Computed values

SrCaHg2Sn2 (P3m1) was studied in DFT (LDA), where its calculated bandgap energy equals 0.00 eV.

Within hybrid DFT (HSE06), rhombohedral Nb2GaAl3 (R-3m) (pressurized to 9 GPa) is found to have a calculated bandgap energy of 0.00 eV.

In experiments on CaSnS3 (orthorhombic, Pnma), the band gap is 1.72 eV (film). CaSnS3 (Pnma) was studied in DFT (LDA), where its calculated bandgap energy equals 0.79 eV.

Sb4O2S2TeSe (Cm) (+2% uniaxial strain along [010], other dimensions held) was studied in GW (G₀W₀@r2SCAN), where its calculated bandgap energy equals 1.45 eV.

orthorhombic MgZn3S3Te (Amm2) was studied in DD-r2SCANH, where its calculated bandgap energy equals 2.69 eV.

Within GW (G₀W₀@HSE06), ScCa2BiO6 (R3) (+1.12% shear strain between [0001] and [11-20]) is found to have a calculated bandgap energy of 4.68 eV.

cubic LiMgZrAu (F-43m) was studied in hybrid DFT (HSE06), where its calculated bandgap energy equals 0.59 eV.

Within hybrid DFT (HSE06), cubic Rb2PoCl6 (Fm-3m) is found to have a calculated bandgap energy of 4.03 eV.

rhombohedral RbAu3Si (R3m) ((11-20) plane strained biaxially by +1.5%) was studied in hybrid DFT (HSE06), where its calculated bandgap energy equals 0.26 eV.

Li2MgI4 (Cmmm) was studied in hybrid DFT (HSE06), where its calculated bandgap energy equals 4.39 eV.

Measurements on Mn3Ga (tetragonal DO22, I4/mmm) find a band gap of 0 eV (a metal, no gap). D03 Mn3Ga (Fm-3m) was studied in hybrid DFT (HSE06) (remark: not the ground state), where its calculated bandgap energy equals 0.00 eV.

Experiment gives unstrained NbO2 (I41/a) a band gap of 0.88 eV. Within hybrid DFT (HSE06), rutile NbO2 (P4_2/mnm) (cell parameters taken from MoO2) is found to have a calculated bandgap energy of 0.00 eV.

Within PBEsol+DMFT, monoclinic FeNi2Te4 (C2/m) (pressurized to 5 GPa) is found to have a calculated bandgap energy of 0.00 eV.

Within hybrid DFT (HSE06), trigonal Ti4CP2N (P-3m1) is found to have a calculated bandgap energy of 0.00 eV.

As measured, unstrained SrTe (Fm-3m) has a smallest direct gap of 3.6 eV (optical spectroscopy). cubic SrTe (Pm-3m) (cell parameters taken from BaTe) was studied in GW (G₀W₀@HSE06), where its calculated bandgap energy equals 1.77 eV.

Within hybrid DFT (HSE06), monoclinic Hf3NbAl2 (C2/m) is found to have a calculated bandgap energy of 0.00 eV.

tetragonal Li2ClI (I-42d) ((001) plane strained biaxially by +3%) was studied in AM05, where its calculated bandgap energy equals 4.45 eV.

Within HLE17, orthorhombic AlInAsBi (Pmm2) is found to have a calculated bandgap energy of 0.00 eV.

In the lab, unstrained LiInTe2 (tetragonal, I-42d) shows a band gap of 1.5 eV (direct). trigonal LiInTe2 (P-3m1) ([11-20] axis strained uniaxially by +1.5%) was studied in DFT (LDA) (remark: doubtful: the gap is so narrow that the bands may be crossed or inverted), where its calculated bandgap energy equals 0.03 eV.

As measured, unstrained SrS (face-centred cubic, Fm-3m) has a band gap of 4.3 eV. NaCl-type SrS ([111] axis strained uniaxially by -0.8%) was studied in DFT (r2SCAN), where its calculated bandgap energy equals 2.87 eV.

Within GW (G₀W₀@HSE06), NaGeSb (P63mc) (+2% biaxial strain in the (0001) plane, other dimensions held) is found to have a calculated bandgap energy of 0.44 eV.

orthorhombic Rb3KI4 (Cmmm) ((001) plane strained biaxially by -3%) was studied in r2SCANh, where its calculated bandgap energy equals 5.02 eV.

LuCuO2 (R-3m) (+2% biaxial strain in the (10-10) plane, other dimensions held) was studied in hybrid DFT (HSE06), where its calculated bandgap energy equals 3.62 eV.

triclinic NSe2O (P-1) (pressurized to 0.5 GPa) was studied in Hartree-Fock, where its calculated bandgap energy equals 7.32 eV.

tetragonal Ba2Lu2O5 (P4/mmm) ((001) plane strained biaxially by +3%) was studied in hybrid DFT (HSE06), where its calculated bandgap energy equals 3.43 eV.

tetragonal HfZnBi (I4/mmm) was studied in hybrid DFT (HSE06), where its calculated bandgap energy equals 0.00 eV.

Within WC, tetragonal GeSi3 (P-4m2) ((001) plane strained biaxially by +1.5%) is found to have a calculated bandgap energy of 0.25 eV.

Within DFT (PBEsol), In4Co4BiSb3 (P-43m) (-1% uniaxial strain along [110]) is found to have a calculated bandgap energy of 0.00 eV.

rhombohedral Mo2Ru4CuAl (R-3m) was studied in BEEF-vdW, where its calculated bandgap energy equals 0.00 eV.

CaCuTeF (P4/nmm) was studied in DFT (PBEsol), where its calculated bandgap energy equals 1.76 eV.

monoclinic NOCl (P2_1/c) (pressurized to 4 GPa) was studied in HSE12, where its calculated bandgap energy equals 2.98 eV.

In experiments on unstrained GaAs0.5Sb0.5 (alloy, F-43m), the band gap is 0.81 eV. Within DFT (PBEsol), monoclinic Ga2AsSb (Cm) ([100] axis strained uniaxially by +3%) is found to have a calculated bandgap energy of 0.00 eV.